[r2SCAN meta-GGA] triclinic In8 S1 Se15 Zn4 (No. 1): binding energy of a hydrogen-like donor = 22.1 meV, orbital radius of a hydrogen-like donor = 32.3 Å, static permittivity that screens a point charge = 10.1
[r2SCAN+rVV10] trigonal As8 Sb6 Te21 (No. 159): density = 6.00 g/cm³, energy above competing phases = 32 meV/atom, cohesive energy = 2.71 eV/atom
[r2SCAN meta-GGA] orthorhombic Ge4 Hf4 Pd1 (No. 62): calculated band gap = 0.00 eV
[HSE06 hybrid DFT] monoclinic Mo1 Na1 O6 Ta1 (No. 9): net moment = 0.00 μB/atom
[r2SCAN+rVV10] trigonal Bi4 Li1 S7 (No. 164) (remark: the magnetic order is undecided): largest atomic moment = 0.07 μB, magnetisation = 0.01 T, size of the spin polarisation at Fermi level = 6 %
[r2SCAN meta-GGA] Ti5Os2O2 (P4/mmm): volume = 12.7 Å³/atom
[r2SCAN meta-GGA] trigonal Cr21 K1 S36 (No. 164) (remark: the magnetic order is undecided): largest atomic moment = 2.77 μB, magnetisation = 0.53 T, size of the spin polarisation at Fermi level = 100 %, lead of parallel spins over the best other order = 0.0 meV per magnetic atom
[r2SCAN meta-GGA] Hf13N12Te12 (P2/m): volume = 19.9 Å³/atom
[r2SCAN+U] tetragonal O6 Ti1 V2 (No. 136): bulk modulus = 254 GPa
[r2SCAN meta-GGA] orthorhombic As1 Co2 Gd1 N1 (No. 63): calculated band gap = 0.00 eV
[r2SCAN meta-GGA] orthorhombic perovskite LaYO3: net moment = 0.00 μB/atom
[r2SCAN meta-GGA] monoclinic La1 Ni1 O3 (No. 11): volume = 11.8 Å³/atom; vs lab value: La1 Ni1 O3 (R-3c): volume = 11.25 Å³/atom (diffraction)
[r2SCAN+rVV10] monoclinic Hg3 K2 Mo1 Na2 S8 (No. 3): volume = 25.2 Å³/atom
[r2SCAN meta-GGA] Th6Zn3Ga2Al2Si7 (P3m1): density = 7.76 g/cm³, energy above competing phases = 55 meV/atom, cohesive energy = 4.84 eV/atom, states at Fermi level = 0.55 per eV per atom
[r2SCAN+U+rVV10] orthorhombic Ni2 O11 Se3 (No. 38): largest atomic moment = 1.71 μB, magnetisation = 0.00 T, lead of parallel spins over the best other order = -9 meV per magnetic atom
[DFT (PBEsol)] tetragonal Ag2 Bi1 Y5 (No. 140): net moment = 0.00 μB/atom
[r2SCAN meta-GGA] orthorhombic Fe7 Si1 Zr4 (No. 58): density = 7.28 g/cm³, energy above competing phases = 8 meV/atom, cohesive energy = 5.33 eV/atom, states at Fermi level = 0.39 per eV per atom
[r2SCAN meta-GGA] cubic Ca1 K2 O6 Os1 (No. 225), Vac(O)[0]: change of the net moment by a vacancy = 0.98 μB
[r2SCAN meta-GGA] orthorhombic Ca1 Na1 O4 V1 (No. 63): shear modulus = 38 GPa, Young's modulus = 97 GPa
[r2SCAN meta-GGA] tetragonal Ac3 Ge1 S2 (No. 139): calculated band gap = 0.00 eV
[HSEsol] monoclinic F1 Pb26 Rb1 Se26 (No. 8): density = 8.14 g/cm³, energy above competing phases = 20 meV/atom
[the study of a defect (r2SCAN, against HSE06's band edges)] Y3GaO6 (Cmc21), N on O's site: defect's formation energy in mid-gap, under the growth that favours it = 1.95 eV
[derived from HSE06, and from the study of self-trapping (r2SCAN+rVV10, with the carrier's self-interaction removed), with any spin-orbit correction] (H3O)3(N2O5)(NO3)3 (P1): calculated band gap, with any spin-orbit shift, less the depth of the self-trapped hole's level = 1.69 eV
[r2SCAN meta-GGA] rhombohedral Ag8 Al7 La1 O16 (No. 166): energy of formation = -2.06 eV/atom
[r2SCAN meta-GGA] tetragonal Ni2 Pt1 Ti1 (No. 123): shear modulus = 116 GPa, Young's modulus = 297 GPa
[r2SCAN+rVV10] orthorhombic Ir12 K5 Pa4 Si12 (No. 65), (0 1 0) surface plane: surface energy = 0.11 J/m2
[r2SCAN meta-GGA] triclinic Ca7 Cu1 O16 Sr8 (No. 1): shear modulus = 59 GPa, Young's modulus = 148 GPa
[r2SCAN+rVV10] monoclinic Cl1 F2 Ga1 (No. 14): calculated least direct gap = 4.98 eV, calculated band gap with spin-orbit coupling = 4.92 eV
[r2SCAN meta-GGA] rhombohedral Ca2 Rh3 Si1 (No. 166): shear modulus = 56 GPa, Young's modulus = 147 GPa
[r2SCAN meta-GGA] CoNi9 (P21): energy of formation = 0.03 eV/atom
[r2SCAN meta-GGA] orthorhombic Bi3 C2 Hf4 Tl1 (No. 38): volume = 22.1 Å³/atom
[r2SCAN meta-GGA] triclinic F1 Gd1 La3 O23 W6 (No. 1): bulk modulus = 59 GPa